Calculated properties

We ran LDA on the (111) facet of YSn3 [Pm-3m] (8.0 Å thick layer) and found that its surface energy per unit area is 0.6 J m-2.
When the (001) surface of anatase HfO2 [I41/amd] (10.6 Å film) is calculated with HSE06, the calculated smallest direct gap is 5.233 eV. When bulk HfO2 (phase not stated) is measured, the smallest direct gap is 5.9 eV.
We ran r²SCAN on neutral V_Zr in tetragonal zirconium oxysulfide (24-atom host supercell, chemical potentials taken from the elemental phases) and found that its defect formation enthalpy ΔHf is 11.5 eV.
We ran GGA-PBEsol on the (100) surface of TiGaSb [Fdd2] (6.6 Å film) and found that its E_vac − EF is 4.1 eV.
When neutral V_Mg (5-fold site) in ordered Mg0.625Hg0.375 [P6_3/mcm] (periodic cell with 32 atoms) is calculated with r²SCAN, the density of states within about 0.4 eV of the Fermi energy is 0.317 states/eV per atom.
We ran GGA-PBEsol on the (0001) facet of ilmenite-type zinc metatitanate [R-3] (13.8 Å thick layer) and found that its E_vac − E_VBM is 6.4 eV.
We ran SevenNet-l3i5+D3(BJ) (machine-learned potential) on neutral V_N (site 1 of 6) in In5AlN6 [P3m1] (36-atom host supercell, chemical potentials taken from the elemental phases) and found that its defect formation enthalpy ΔHf is 1.8 eV.
We ran r²SCAN on the (10-10) facet of B4 magnesium oxide (8.6 Å thick layer) and found that its avg. NN distance rNN is 1.915 Å, its height difference between the highest and lowest nuclei in the film is 6.501 Å and its min. internuclear distance is 1.879 Å.
We ran r²SCAN on TaWMoP3 [Amm2] (remark: doubtful: it includes the strain energy of another functional's geometry) and found that its formation energy is -0.7 eV per atom.
When chalcopyrite-type zinc silicon phosphide is calculated with PW91, the calculated bandgap is 1.4 eV. As measured, it has a band gap of 2.07 eV (experimental pseudodirect gap quoted from Landolt-Börnstein).
When NaLiCu2Hf4Se10 [Amm2] is calculated with revPBE (remark: doubtful), the reciprocal of the direction-averaged inverse hole effective mass is 0.395 m₀.
When neutral V_Al in a sheet of aluminum chloride (AlCl3) (periodic cell with 32 atoms) is calculated with HSE06@PBE, the electron affinity χ is 6.3 eV.
When Zn substituting for Ga in InGaAsSb [Pmm2] (1 in 8) is calculated with r2SCAN+rVV10 (remark: doubtful), the substitution energy E_sub is 0.4 eV.
When the (11-20) facet of HgZnSSe [R3m] (6.2 Å thick layer) is calculated with LDA, the calculated smallest direct gap is 1.615 eV.
We ran LDA on La2ScTl9 [P-3m1] (remark: doubtful: it includes the strain energy of another functional's geometry) and found that its formation energy is -0.3 eV per atom.
We ran HSE06@PBE on an atomically thin sheet of ordered InS0.5Se0.5 (remark: doubtful) and found that its E_vac − E_VBM is 6.7 eV.
We ran r²SCAN on 8H-silicon carbide and found that its calculated maximum bandgap in the neighbourhood of the Fermi energy is 2.142 eV and its calculated energy of the lowest unoccupied state relative to the highest occupied state is 2.142 eV. As measured, it has a band gap of 2.86 eV (8H, indirect, exciton gap).
We ran r²SCAN on K substituting for Rb in Rb [Im-3m] (1 in 32) and found that its unit cell dimension a is 5.732 Å, its ⟨d⟩ from the doped site to its 8 NNs is 4.897 Å and its atomic volume change ΔΩ/Ω0 is -0.677 %.
When neutral V_As in SrAgNiAs2 [I-4m2] (biaxial ε∥ = +2% on (001), 25 atoms/cell) is calculated with GGA-PBEsol, the average outward displacement of the defect's nearest neighbors is -0.292 Å and the largest displacement of a host atom is 0.921 Å.
When the (100) facet of O'3-sodium nickel oxide [C2/m] (10.1 Å thick layer) is calculated with r²SCAN, the net magnetization is 0.3 μB/atom.
We ran GGA-PBEsol on the (10-11) facet of SrIn2 [P6_3/mmc] (7.6 Å thick layer) and found that its E_vac − EF is 3.5 eV.
We ran GGA-PBE on the (11-20) surface of IrCo [R-3m] (8.0 Å film) (remark: not the ground state) and found that its surface energy per unit area is 2.6 J m-2.
When the (100) facet of molybdenum diphosphide (MoP2) [C2/m] (3.7 Å thick layer) is calculated with GGA-PBE (remark: doubtful: it includes the strain energy of another functional's geometry), the surface energy per unit area is 1.4 J m-2.
When the (100) facet of TiNbB2 [Pmn2_1] (4.6 Å thick layer) is calculated with GGA-PBE, the avg. NN distance rNN is 2.041 Å, the height difference between the highest and lowest nuclei in the film is 3.098 Å and the min. internuclear distance is 1.746 Å.